Simulation summary

MACE-MPA-0 (machine-learned potential) predicts that ZrSiO4 in F-43m has a lowest q = 0 optical phonon frequency ν_opt (minus sign if imaginary) of 48.16 1/cm.
GW (G0W0@LDA) predicts that KTaO3 in Pm-3m (-0.8% biaxial strain in the (001) plane) has a calculated minimum direct band gap of 4.338 eV. When unstrained KTaO3 (Pm-3m) is measured, the smallest direct gap is 4.35 eV (single crystal, spectroscopic ellipsometry).
DFT-PBE predicts that TmDy2Mn2Si3 in Cmcm has an a-axis length of 4.138 angstrom, a lattice parameter b of 10.70 angstrom and a unit-cell edge length c of 13.70 angstrom.
PBE+U gives GdCo2Al9 in P6/mmm a ΔE_f of -0.37 eV/atom.
DFT (r2SCAN) gives ZrSi2N4 in Pm (-3.6% uniaxial deformation along [010], cell otherwise fixed) (remark: doubtful) a hole effective mass m_h* harmonically averaged over directions of 1.328 m0.
DFT-PBEsol gives TaAs2 in C2/m (biaxially strained by +1.6% in the (010) plane, cell otherwise fixed) a lowest q = 0 optical phonon frequency ν_opt (minus sign if imaginary) of 121.1 1/cm.
DFT-PBE gives CdHg5Se6 in Pm a mean bond length between the Se site and its 4 nearest neighbours of 2.707 angstrom.
PW91 predicts that NaFeAs in P4/nmm ((001) biaxial strain, ε = -3%) has a calculated electronic band gap of 0.00 eV.
DFT (r2SCAN) gives IrPtSi2 in P21/m (-1% biaxial strain in the (010) plane) a DOS within ~0.2 eV of E_F of 0.129 states/eV per atom.
DFT (r2SCAN) gives SnSi5Ge6 in Cm a hole effective mass m_h* harmonically averaged over directions of 0.145 m0.
MACE-MPA-0 (machine-learned potential) gives ordered In0.8Ga0.2As in R3m a mean atomic volume of 28.6 Å3/atom.
DFT-PBEsol predicts that SrCd3F8 in Pm-3m (at 6 GPa) has a mean atomic volume of 13.1 Å3/atom.